DFT results

Formula, Symmetry, Case, Method, Remark, Result, measured
GaF3, R-3c, -, PBEsol, doubtful, unit cell dimension a 4.968 Å, "a = 5, c = 12.97 Å (VF3 type)"
Cu2SrSe2, "I4/mmm, no. 139", -, PET-OMAD-S (machine-learned potential), without LO-TO splitting, highest optical phonon frequency at Γ 180 cm^-1, -
Mg3Li5, "Cmmm, no. 65", -, PBEsol, -, polycrystalline transverse sound velocity 3.078 km/s; θD from elastic constants 377.5 K, -
chalcopyrite copper gallium telluride, -, -, PET-OMAD-S (machine-learned potential), without LO-TO splitting, highest optical phonon frequency at Γ 201 cm^-1, -
cubic SrF2, Fm-3m, -, PBEsol+D3(BJ), -, reciprocal of the direction-averaged inverse hole effective mass 2.116 m_e, -
MgCNi3, "Pm-3m, no. 221", -, r2SCAN+rVV10, -, "electronic density of states near the Fermi level (within about 0.2 eV) 0.844 states/eV per atom; ħω_p (directional average) 3.467 eV; product of resistivity and electron mean free path, averaged over directions 10.91 10⁻¹⁶ Ω m²", "plasma energy 2.11 eV (polycrystal, 300 K, Drude-Lorentz fit to infrared conductivity)"
CdMgS2, "P3m1, no. 156", -, PBEsol, -, compression modulus 60 GPa, -
CdAu, "P6_3/mmc, no. 194", fixed AuSn cell, PBEsol, -, "electronic density of states near the Fermi level (within about 0.2 eV) 0.268 states/eV per atom; average band velocity magnitude at EF 11.12 10⁵ m/s; ħω_p (directional average) 6.933 eV; free-carrier plasma energy in the ab plane 7.072 eV; c-axis unscreened plasma energy 6.647 eV; product of resistivity and electron mean free path, averaged over directions 12.71 10⁻¹⁶ Ω m²", -